{"compound": "SrPbO3 (strontium metaplumbate)", "space_group": "I4/mcm", "method": "PBE", "calculated VBM–CBM gap [eV]": 0.17, "expt.": "SrPbO3 (Pnma): band gap 1.76 eV (optical)"}
{"compound": "Pb2ZrSnO6", "space_group": "Fm-3m", "method": "PBE", "formation energy per atom [eV/atom]": -1.87}
{"compound": "GaN5Sc2Y2", "space_group": "C2/m", "system": "constrained to the Y2Sc2InN5 lattice", "method": "PBE", "calculated direct band gap [eV]": 1.322}
{"compound": "MnNbP2", "space_group": "P-3m1", "method": "PBE", "net spin moment [μB/atom]": 0.49}
{"compound": "AlAs3Ga3Sb", "space_group": "Pmm2", "method": "PET-MAD-S 1.6 (machine-learned potential)", "volume [Å³ per atom]": 24.3}
{"compound": "CSi2", "space_group": "P-3m1", "system": "ε_[11-20] = +0.75%, uniaxial", "method": "GFN1-xTB (tight binding)", "remark": "doubtful: it relaxed to a cell whose proportions differ from the given one's by over 8%", "volume [Å³ per atom]": 14.6}
{"compound": "Al2Co", "space_group": "P-3m1", "method": "PBE", "net spin moment [μB/atom]": 0.21}
{"compound": "MoSiSn", "space_group": "P3_212", "system": "(0001)-plane biaxial strain: -3%", "method": "PBEsol", "lattice parameter along the a axis [Å]": 4.758, "lattice parameter c [Å]": 7.146, "crystal density [g/cm³]": 8.631, "mean NN distance [Å]": 2.695, "shortest Mo–neighbor distance in the first coordination shell [Å]": 2.681, "longest Mo bond length in the first coordination shell [Å]": 2.793}
{"compound": "CNNb2", "space_group": "R-3m", "method": "PBEsol", "lattice parameter along the a axis [Å]": 3.128, "lattice parameter c [Å]": 15.33, "crystal density [g/cm³]": 8.122, "mean NN distance [Å]": 2.188, "shortest C–neighbor distance in the first coordination shell [Å]": 2.162, "longest C bond length in the first coordination shell [Å]": 2.162}
{"compound": "AlGaInO6Sc", "space_group": "Cm", "system": "(001) plane strained biaxially by +2.4%, remaining dimensions unchanged", "method": "BLYP", "hole effective mass mh* harmonically averaged over directions [m_0]": 3.008, "strain energy per atom [meV per atom]": 13.51, "average in-plane normal stress (+ tensile, − compressive) [GPa]": 6.779}
{"compound": "YCrO3 (yttrium orthochromite)", "space_group": "Pnma", "system": "(100) plane strained biaxially by +2%, remaining dimensions unchanged", "method": "r2SCAN", "remark": "not the ground state", "mean NN distance [Å]": 2.065, "shortest Y–neighbor distance in the first coordination shell [Å]": 2.262, "longest Y bond length in the first coordination shell [Å]": 2.733}
{"compound": "BiSbS3", "space_group": "C2/m", "method": "PBE+D3(BJ)", "average distance from the S site to the atoms in its nearest-neighbour shell [Å]": 2.777}